First-principles data

DFT-PBE run on Ir5Pt4Pb (P4/mmm, tetragonal) finished: formation energy = 0.03 eV per atom
DFT-r2SCAN run on Gd2ScH3S3 (P-62m, hexagonal) finished: formation energy = -1.66 eV per atom
DFT-r2SCAN run on Sc2AgAl3 (P6_3/mmc, hexagonal) finished: formation energy = -0.47 eV per atom
DFT-r2SCAN run on γ-iron oxyhydroxide (Cmc2_1, orthorhombic) finished: formation energy = -1.41 eV per atom; vs experiment: formation enthalpy -549.6 kJ/mol (at 298 K, by acid-solution calorimetry)